triclinic In4YGaAl6N12 [P1] / DFT-PBEsol / average distance from Y to its 4 nearest neighbors 2.200 Å
CsCl-type iron monoaluminide, (110) slab, t_film = 8.3 Å / DFT (LDA) / computed band gap 0.00 eV; vs experimental value: bulk FeAl (Pm-3m): band gap = 0 eV (metallic, no gap)
ZnS [Cmc21], As substituting for S, under -1% of biaxial strain in the (10-10) plane, 6.25% As / PBE+D3 / computed largest gap near E_F 1.558 eV / computed highest occupied to lowest unoccupied eigenvalue gap 0.000 eV; vs experimental value: undoped ZnS (zincblende, F-43m): band gap = 3.7 eV (300 K)
TaMoSe3Te [P3m1], Sb substituting for Te, 1 in 4 / PBE+D3(BJ) / D(E) averaged from about 0.4 eV below to about 0.4 eV above E_F 0.404 states/eV per atom
monoclinic PtNiGeSi [P21/m], (010) slab, t_film = 5.3 Å / DFT-PBEsol (remark: doubtful: the cell's symmetry or starting geometry may have kept it from a lower structure) / work function Φ 4.80 eV
2H-carborundum, (10-10) slab, 13.3 Å thick hydrogen-passivated film / HSE06@PBE / E_vac − E_CBM 1.96 eV
tetragonal HfCoNiSi2 [I-4m2], (100) slab, t_film = 5.6 Å / DFT-PBE / E_surf 2.34 J m-2
hexagonal Ga2SeS [P-6m2], point defect As_Se, 1 in every 8 substituted / PBE+D3(BJ) (remark: doubtful: the moment doesn't fit the electron count, so bands are partly filled on this k-mesh) / computed largest gap near E_F 0.357 eV / computed highest occupied to lowest unoccupied eigenvalue gap 0.000 eV
hexagonal close-packed palladium, (10-10) slab, t_film = 19.2 Å / BLYP (remark: doubtful) / E_surf 0.88 J m-2; vs experimental value: Pd (fcc, Fm-3m): mean surface energy = 2.1 J/m²
trigonal CoCuSn2 [P-3m1] / DFT-PBE / computed band gap 0.00 eV
monoclinic InAl2BP4 [Pm] / PET-OMat-S (machine-learned potential) / ΔH_f -0.28 eV/atom
rhombohedral PbSnSeTe [R3m] / DFT-PBEsol / a 4.381 Å / c 21.44 Å / mass density 7.443 g/cc / mean nearest-neighbour distance 3.046 Å / smallest interatomic separation 2.982 Å
HgSO4 (mercury(II) sulfate), point defect Au_Hg in a sheet, 1 in every 4 substituted / revPBE+D3(BJ) / VBM depth below vacuum 6.93 eV
monoclinic Sn2SSe3 [Cm], two-dimensional crystal, 1-layer slab / HSE06@PBE / computed band gap 1.51 eV
tetragonal InPS4 [I-4], neutral point defect V_S, 30-site supercell / DFT (LDA) / max. displacement of host atoms 0.660 Å
rhombohedral TaNbCN [R3m], (11-20) slab, t_film = 4.7 Å / PET-OMat-S (machine-learned potential) / E_surf 2.54 J m-2
trigonal MoSTe [P-3m1], two-dimensional crystal, 2 layers thick / PET-MAD-S 1.6+D3(BJ) (machine-learned potential) / cleavage energy 0.48 J m-2
tetragonal LiSbSe2 [P4/nmm], two-dimensional crystal, 1-layer slab / revPBE+D3(BJ) (remark: doubtful: it includes the strain energy of another functional's geometry) / ΔH_f -0.53 eV/atom
monoclinic HfNbAl6 [C2/m], (010) slab, t_film = 5.8 Å / DFT-PBE / D(E) averaged from about 0.2 eV below to about 0.2 eV above E_F 0.724 states/eV per atom
α-HgI2 [P42/nmc], sheet, 1 layer / PBE+D3(BJ) / computed lowest direct band-gap energy E_dir 1.842 eV; vs experimental value: bulk HgI2 (P42/nmc): band gap = 2.15 eV (298 K, direct)
CrB-type strontium monosilicide, (001) slab, t_film = 12.1 Å / DFT-PBE / work function Φ 2.85 eV
monoclinic Cd2As3P [C2] / DFT-PBEsol / electron effective mass 0.23 m₀
rhombohedral Zn5S3Se2 [R3m], (11-20) slab, t_film = 3.8 Å / DFT (LDA) / computed band gap 2.70 eV
Au [Fm-3m], (001) surface, 4.1 Å film / PET-MAD-S 1.6 (machine-learned potential) / E_surf 1.12 J m-2; vs experimental value: Au (fcc, Fm-3m): mean surface energy = 1.4 J/m²